HSE06 gives MgGeAs2 (space group Pna21, orthorhombic) a calculated bandgap energy of 1.6 eV.

evGW@r2SCAN gives Cu3Al3SiSe8 (space group P-4, tetragonal) a calculated minimum direct energy gap of 2.581 eV.

Hartree-Fock predicts that GaBNP (space group P3m1, trigonal) ((10-10) in-plane biaxial strain of -1.5%) has a calculated bandgap energy of 8.0 eV.

LAK predicts that Ag2AuIn (space group P4/mmm, tetragonal) has a density of states within about 0.2 eV of the Fermi energy of 0.298 states/eV per atom and a mean carrier speed at the Fermi energy of 12.07 10⁵ m/s.

r2SCAN+rVV10 gives Cu3Ag (space group I4/mmm, tetragonal) a formation energy of 0.1 eV atom⁻¹.

HSE06 gives MgZnO2 (space group P4/mmm, tetragonal) a calculated bandgap energy of 3.3 eV. When MgZnO2 (alloy, P63mc) is measured, the band gap is 4.5 eV (film).

OFR2 gives La3SnO (space group Pm-3m, cubic) a density of states within about 0.2 eV of the Fermi energy of 0.934 states/eV per atom.

HSE06 gives AgIn2AlF6 (space group Fm-3m, cubic) an average volume per atom of 16 Å³/atom.

GFN1-xTB (tight binding) gives Al3PAs2 (space group I-4m2, tetragonal) a second-order elastic constant C44 of 41.22 GPa, a Poisson's ratio (Hill) of 0.301, an empirically estimated Vickers hardness of 4.719 GPa, a polycrystalline P-wave velocity of 5.714 km/s, a S-wave velocity of the polycrystalline material of 3.047 km/s and a Θ_D (elastic) of 364.3 K.

PET-MAD-S 1.6 (machine-learned potential) gives Sc3InAlN5 (space group I4mm, tetragonal) (remark: without LO-TO splitting) a highest optical phonon frequency at Γ of 782 cm^-1.

SevenNet-l3i5 (machine-learned potential) predicts that CaCuF6 (space group R-3, rhombohedral) ((0001) in-plane biaxial strain of -1.6%) has an average volume per atom of 14 Å³/atom.

r2SCAN gives AlN (space group P42/mnm, tetragonal) ((110) in-plane biaxial strain of -2%) an average volume per atom of 10 Å³/atom. Measurements on unstrained AlN (P63mc) find a volume of 10.43 Å³/atom (diffraction).

TM gives η-Mn3N2 (space group I4/mmm, tetragonal) (+3% biaxial (001) strain at constant perpendicular cell length) a net spin moment of 0.0 Bohr magnetons per atom.

r2SCAN predicts that RuGe (space group Pm-3m, cubic) (remark: without LO-TO splitting) has a highest optical phonon frequency at Γ of 159 cm^-1.

HISS+SOC gives YTiNi4Ga2 (space group P-6m2) (on the lattice of YScNi4Ga2) a calculated bandgap energy of 0.0 eV.

WC gives Sc3Se2S2 (space group C2/m) a density of states within about 0.2 eV of the Fermi energy of 0.300 states/eV per atom.

HSE06 predicts that In3Al5P6Bi2 (space group R3m, rhombohedral) (remark: doubtful: it includes the strain energy of another functional's geometry) has a formation energy of -0.3 eV atom⁻¹.

rev-vdW-DF2 predicts that BaGaAlSe4 (space group P4/nbm, tetragonal) ((001) in-plane biaxial strain of -0.75%) has an E(ε) − E(0) of 0.619 meV atom⁻¹ and an avg. in-plane stress (+ = tension) of -0.454 GPa.

MACE-MPA-0 (machine-learned potential) gives Hf3NbRu2 (space group I-4m2, tetragonal) a Voigt–Reuss–Hill shear modulus of 56.23 GPa, a Young's modulus E in the Hill approximation of 151.4 GPa, an ω_max(Γ) of the simulation cell of 183.8 cm^-1, a ΔH_mix relative to Hf2Ru (P4/mmm) and Nb2Ru (P4/mmm) of 27.34 meV atom⁻¹, a Poisson's ratio (Hill) of 0.346 and a polycrystalline P-wave velocity of 4.350 km/s.

HSE06 gives Mg2Zn3Se4Te (space group R3m, rhombohedral) a calculated minimum direct energy gap of 1.550 eV.

r2SCAN gives rutile MoO2 (sheared by +1.2% between the [110] and [001] axes) a mean nearest-neighbour distance of 1.998 Å, a shortest O–neighbor distance in the first coordination shell of 1.998 Å and a d_max from O to its first coordination shell of 2.050 Å.

r2SCAN+D4 predicts that Al2NP (space group Pmn21, orthorhombic) (remark: doubtful) has a hole effective mass (harmonic mean over directions) of 0.413 m_0.

r2SCAN predicts that CoMgSb (space group F-43m) has a density ρ of 6.293 g/cm^3, a mean nearest-neighbour distance of 2.600 Å, a unit-cell parameter a of 6.004 Å and a ⟨d⟩ from the Mg site to its 4 NNs of 2.600 Å.

HSE06 gives MgAg2Cu (space group I4/mmm, tetragonal) a formation energy of -0.1 eV atom⁻¹.